Computed values

Au<sub>2</sub>NiZn<sub>3</sub>, (101) surface slab, around 9 Å in thickness, indices relative to the ordered structure's axes, outermost Au exchanged for Pd; DFT-r2SCAN; work function 4.40 eV
Ni<sub>3</sub>SbSn<sub>2</sub>(100) surface [Cmcm], 11.8 Å thin film; MACE-MPA-0 (machine-learned potential); surface energy 1.12 J/m2
Ni<sub>2</sub>SbSn<sub>2</sub> [P2<sub>1</sub>/m]; r²SCAN+rVV10; density of states within about 0.2 eV of the Fermi level 0.399 states/eV per atom
Bi<sub>2</sub>Mg<sub>3</sub>, (0001) surface slab, about 14 Å thick, with antimony in place of the outermost bismuth; DFT-HSE06; computed smallest direct gap 0.771 eV
HgMg<sub>2</sub>S<sub>2</sub>Te [P3m1]; DFT-r2SCAN; volume 26.7 Å³/atom
Hf3Ta2NbC6 [P-1], neutral C vacancy (next to 3 Hf, 2 Nb and 1 Ta), 24-atom cell, from the pure elements; DFT-PBEsol; defect formation energy 1.08 eV
Ag<sub>2</sub>Al<sub>4</sub>Ga [R-3m]; DFT (LDA) (remark: doubtful); density of states within about 0.2 eV of the Fermi level 0.314 states/eV per atom
Ti6GaSn2 [P31m], neutral Sn vacancy, 27-atom cell, from the pure elements; DFT-PBEsol; defect formation energy 3.75 eV
InSn<sub>4</sub>Sr [Immm]; DFT-PBEsol; volume 28.2 Å³/atom
CaO, Pt<sub>Ca</sub>, substitution level 1/16; revM11; computed widest gap near the Fermi level 8.278 eV; computed gap between filled and empty levels 8.278 eV; net spin moment of the cell 2 μB; largest spin moment on one atom 1.437 μB; vs experiment: undoped CaO (NaCl type, Fm-3m): band gap = 7.0 eV (approximate value)
Al<sub>3</sub>Co<sub>2</sub>IrRh<sub>3</sub>Ti<sub>3</sub> [Imm2]; DFT-PBEsol; bulk modulus 215 GPa
Sc5HfZn6 [Cmmm]; DFT-r2SCAN; density of states within about 0.4 eV of the Fermi level 0.739 states/eV per atom
CuMgP(10-10) surface [P-62m], 10.9 Å thin film; DFT-r2SCAN; density of states within about 0.2 eV of the Fermi level 0.082 states/eV per atom
Ge2Si5C5 [P3m1], Sn substituting for Si (site 3 of 5), 1 in 20; GFN1-xTB (tight binding); density of states within about 0.4 eV of the Fermi level 0.122 states/eV per atom
Sc4AsTe3 [I4/mmm], (100) surface, 14.2 Å film; HSEsol; work function 3.21 eV
BaO<sub>3</sub>Zr(10-10) surface [R-3c], 6.8 Å thin film; DFT-r2SCAN; computed smallest direct gap 4.488 eV; vs experiment: bulk BaO3Zr (cubic perovskite, Pm-3m): smallest direct gap = 5.3 eV (Gamma-Gamma)
AuPd<sub>8</sub>Zn<sub>2</sub> [Immm], Al<sub>Zn</sub>, substitution level 1/6; PET-OMat-S (machine-learned potential); substitution energy -1.48 eV
Mg<sub>2</sub>S<sub>2</sub>SeZn [Cmc2<sub>1</sub>]; DFT-r2SCAN; volume 22.7 Å³/atom
LaCoH6 [R-3m], Zr substituting for La, 1 in 4; PBEsol+SOC (remark: doubtful); net spin moment of the cell 0.332 μB; largest spin moment on one atom 0.097 μB; largest orbital moment on one atom, in size 0.005 μB
Fe<sub>4</sub>Ni<sub>8</sub>Y [C2/m], V<sub>Ni</sub><sup>0</sup> (10-fold site), cell size N<sub>atoms</sub> = 26; DFT-r2SCAN; mean outward shift of the defect site's first shell of neighbours -0.004 Å; largest shift of a host atom 0.109 Å
Bi<sub>2</sub>O<sub>6</sub>W [C2/m]; DFT-r2SCAN; volume 13.9 Å³/atom; vs experiment: volume = 14.40 Å³/atom (diffraction)
Ir<sub>9</sub>ScTi<sub>2</sub> [P4/mmm], Ag<sub>Ir</sub> (site 1 of 4), dopant: Ag, 11.1%; DFT (LDA); density of states within about 0.4 eV of the Fermi level 0.793 states/eV per atom
Pb<sub>5</sub>Se<sub>2</sub>Sn<sub>2</sub>Te<sub>5</sub> [Cm], Na<sub>Pb</sub> (site 5 of 5), substitution level 1/15; DFT-r2SCAN; substitution energy -0.67 eV
CdCl<sub>3</sub>FRb<sub>2</sub>(010) surface [Immm], 12.9 Å thin film; DFT-r2SCAN; electron affinity 2.46 eV
Be2Mg4TeSe2S3 [Cm]; PET-OMAD-S (machine-learned potential); energy of formation -0.99 eV/atom
ZrTiB4 [P6/mmm]; DFT-PBEsol; density of states within about 0.2 eV of the Fermi level 0.124 states/eV per atom
IrRu(001) surface [Pmma], 18.8 Å thin film; DFT-PBEsol (remark: doubtful); density of states within about 0.2 eV of the Fermi level 1.069 states/eV per atom
ThIr2Ge2 [P4/nmm], neutral Th vacancy, 40-atom cell; DFT-HSE06; density of states within about 0.4 eV of the Fermi level 0.351 states/eV per atom
BaLaBi [I4/mmm], neutral La vacancy, 30-atom cell, from the pure elements; PET-MAD-S 1.6 (machine-learned potential); defect formation energy 0.69 eV
PtRu<sub>3</sub>W<sub>2</sub> [P1]; optB88-vdW; density of states within about 0.4 eV of the Fermi level 0.969 states/eV per atom
CdCsLiO<sub>2</sub> [P-1]; DFT-PBEsol (remark: doubtful: it relaxed to a cell whose proportions differ from the given one's by over 8%); energy of formation -1.36 eV/atom
O<sub>2</sub>Zn [Pa-3], Ir<sub>Zn</sub>, substitution level 1/8; r²SCAN+rVV10; net spin moment of the cell 1 μB; largest spin moment on one atom 0.087 μB